First-principles data

HSE06+D3 predicts that In2Al3BiSb4 (R3m, no. 160) has a volume per atom of 30.7 Å3/atom.
Experiment gives YAu2 (I4/mmm) a formation enthalpy of -253.8 kJ/mol (high-temperature direct synthesis calorimetry). r²SCAN gives YAu2 (I4/mmm) a formation energy of -0.92 eV/atom.
HSE predicts that pyrochlore Lu2Pt2O7 has a volume per atom of 11.6 Å3/atom.
r2SCAN+rVV10 gives Tl2HfF6 (P-3m1, no. 164) a formation energy of -3.18 eV/atom.
evGW0 predicts that AgIrS2 (R-3m, no. 166) has a calculated band gap of 1.64 eV.
r2SCAN with the gap of HSE06, with independent particles predicts that pyrochlore Dy2Ti2O7 has a 193 nm k value of the film of 0.90 and a film refractive index at 193 nm of 1.93.
r²SCAN gives the (010) surface of Sr6GeN2Se (Pmn21) an ionization potential of 1.90 eV.
When Cu2O (Pn-3m) is measured, the formation enthalpy is -40 kcal/mol. r²SCAN gives Cu2O (Fd-3m) a formation energy of -0.27 eV/atom.
Measurements on Ni2SiO4 (Fd-3m) find a highest zone-centre phonon of 849 cm⁻¹ (spinel, Raman). r2SCAN+U gives γ-Ni2SiO4 (remark: without LO-TO splitting) a highest optical phonon frequency at Γ of 838 cm^-1.
HSE predicts that CsPrMgS3 (Cmcm) has a HSE06 maximum zone-center phonon frequency without the non-analytical term correction of 407 cm^-1, a HSE06 integrated intensity of the strongest infrared band of 447 km/mol per formula unit, a summed intensity of all IR-active modes per unit volume with the HSE06 hybrid functional of 11.61 km/mol per Å³, a HSE06 intensity of the strongest IR band as a share of the total IR intensity of 21 % and a wavenumber of the most intense infrared band calculated with HSE06 of 183 cm^-1.
HSE06+D3 predicts that KInI2 (Pnma, no. 62) has a formation energy of -1.02 eV/atom.
HSE gives BaAgTiTaO6 (F-43m, no. 216) a total magnetic moment per atom of 0.00 μ_B/atom.
HSE predicts that Pb4MgSe5 (I4/m, no. 87) has a calculated minimum direct band gap of 1.45 eV.
r²SCAN gives YHfN2 (Pmmn, no. 59) a total magnetic moment per atom of 0.00 μ_B/atom.
When WS2 (P63/mmc) is measured, the thermal conductivity is 1.7 W/(m K) (along c, 295 K). r2SCAN+rVV10 gives rhombohedral WS2 (temperature: 300) a phonon thermal conductivity along the c axis at 300 K from r2SCAN Boltzmann transport calculations of 2.67 W/mK and a gain in phonon thermal conductivity at 300 K on removing isotope scattering (r2SCAN with a dispersion correction) of 35.7 %.
r²SCAN predicts that Tl2HgInO4 (P4/mmm, no. 123) has a G of 26 GPa and an elastic modulus of 73 GPa.
HSE predicts that Mg8Cd2SeS9 (P3m1, no. 156) has a calculated minimum direct band gap of 2.46 eV.
r2SCAN+rVV10 gives K2HfTe2Cl (P63/mmc) a polarization-dependent reflectance difference (555 nm) of 2 points.
r²SCAN gives ZnSiSb2 (I-42d, no. 122) (temperature: 300) a highest principal lattice thermal conductivity (LTC) at 300 K from an r2SCAN phonon BTE calculation of 20.99 W/mK, an average LTC at 300 K excluding isotope scattering, from r2SCAN Boltzmann transport calculations of 21.15 W/mK, a four-phonon contribution to the total scattering rate of heat-carrying phonons at 300 K (BTE, r2SCAN) of 13.1 %, a phonon mean free path at 50% cumulative lattice thermal conductivity at 300 K (BTE, r2SCAN) of 411.3 nm, a lattice contribution to the thermal conductivity along a at 300 K (Boltzmann transport, r2SCAN functional) of 20.99 W/mK and a component of the lattice thermal conductivity tensor along b at 300 K (DFT-r2SCAN, BTE) of 20.99 W/mK.
r2SCAN+rVV10 gives CaGeSe2 (Pm) a lattice contribution to the thermal conductivity along a at 300 K (Boltzmann transport, r2SCAN functional) of 3.85 W/mK, a component of the lattice thermal conductivity tensor along b at 300 K (DFT-r2SCAN, BTE) of 5.63 W/mK, a phonon thermal conductivity along the c axis at 300 K from r2SCAN Boltzmann transport calculations of 3.85 W/mK, a phonon mean free path at 50% cumulative lattice thermal conductivity at 300 K (BTE, r2SCAN) of 13.9 nm, an average LTC at 300 K excluding isotope scattering, from r2SCAN Boltzmann transport calculations of 4.56 W/mK and a four-phonon contribution to the total scattering rate of heat-carrying phonons at 300 K (BTE, r2SCAN) of 9.1 %.
Experiment gives MnF2 (P42/mnm) an ordered moment of 5 μB (rutile, for Mn). r²SCAN gives rutile MnF2 a largest atomic magnetic moment of 4.22 μ_B, a magnetization of 0.00 T and a magnetic energy difference ΔE = E_other − E_FM (lowest-energy other order) of -32 meV per magnetic atom.
r2SCAN+rVV10 predicts that AlGe8Sb(010) surface (Imm2, no. 44) has a workfunction of 4.75 eV.
HSE predicts that Ga2AlAs3 (I-4m2) has a volume per atom of 22.9 Å3/atom.
r2SCAN+U predicts that Dy7ScMo6O30 (R-3) (no spin) has a volume per atom of 11.9 Å3/atom.